Computed values

N2RbScZn (space group No. 115) | GW (G0W0@PBE) | calculated min. direct gap: 2.662 eV
sinoite (N2OSi2) | HSE06 | calculated min. direct gap: 6.578 eV
PtTe2, sheet, +2.25% uniaxial strain along a shortest lattice vector | PBEsol | calculated min. direct gap: 0.913 eV
O3PbZr (space group No. 99) | HSE06@PBE | calculated min. direct gap: 3.742 eV
geikielite (MgO3Ti) | r²SCANh | calculated min. direct gap: 5.014 eV [experimental value: band gap = 3.7 eV (geikielite)]
tetragonal BaO3Ti (space group No. 99), under uniaxial strain of -1% in the [100] direction | r2SCAN | calculated min. direct gap: 2.741 eV [experimental value: unstrained BaO3Ti (tetragonal, P4mm): smallest direct gap = 3.05 eV (single crystal, 298 K, from k^2 extrapolation, optical absorption edge)]
S5Se3Sn4, 2D form, ε_biax = +2.4% in plane | PBEsol | calculated min. direct gap: 1.119 eV
AgBrIK (space group No. 160), at 1.5 gigapascals | LDA (VWN) | calculated min. direct gap: 2.004 eV
MgS2Zn (space group No. 160) | PBEsol | calculated min. direct gap: 2.365 eV
CaO6SrTi2 (space group No. 121), -4.5% isotropic strain within the (001) plane | GW (G0W0@PBE) | calculated min. direct gap: 3.995 eV
SeSn (space group No. 186) | PBE | calculated min. direct gap: 0.656 eV [experimental value: SeSn (orthorhombic (GeS-type, Pnma)): smallest direct gap = 1.07 eV (single crystal, 20 K, photoreflectance)]
zinc blende InP (space group No. 216), -1% isotropic strain within the (001) plane | HSE06@PBE | calculated min. direct gap: 1.129 eV [experimental value: unstrained InP (F-43m): band gap = 1.35 eV (300 K)]
GaN3ScY (space group No. 156), under uniaxial strain of +1% in the [11-20] direction | HSE06 | calculated min. direct gap: 2.905 eV
wurtzite LiBr (space group P63mc) | B3PW91 | calculated min. direct gap: 6.599 eV [experimental value: LiBr (rock salt, Fm-3m): band gap = 7.6 eV (mostly low-temperature values)]
h-MgO, -0.8% isotropic strain within the (11-20) plane | HSE06@PBE | calculated min. direct gap: 4.923 eV [experimental value: unstrained MgO (Fm-3m): band gap = 7.77 eV]
Pb6S3Se5Zn2 (space group No. 6), fixed Pb6Cd2S3Se5 cell | HSE06@PBE | calculated min. direct gap: 0.895 eV
K2TaNbO6 (space group P4/mmm) | mBJ | calculated min. direct gap: 2.812 eV
Li2NbO6Ta (space group No. 5), +1% isotropic strain within the (100) plane | LDA | calculated min. direct gap: 3.787 eV
AuAlAsCl (space group R3m) | GW (G0W0@PBE) | calculated min. direct gap: 1.830 eV
KAg2SbTe4 (space group I-42m) | r²SCAN+D3(BJ) | calculated min. direct gap: 0.440 eV
HfO4Zr (space group No. 65), +1.5% isotropic strain within the (001) plane | HSE06 | calculated min. direct gap: 5.097 eV
NbO6ScSr2 (space group No. 123) | r2SCAN | calculated min. direct gap: 1.304 eV
YTaO4 (space group P-4m2) | HSE06 | calculated min. direct gap: 4.261 eV [experimental value: YTaO4 (C2/c): band gap = 5.0 eV (transmittance)]
wurtzite BAs (space group P63mc) | PBE0 | calculated min. direct gap: 3.756 eV [experimental value: BAs (zinc blende, F-43m): smallest direct gap = 4.12 eV (300 K, spectroscopic ellipsometry)]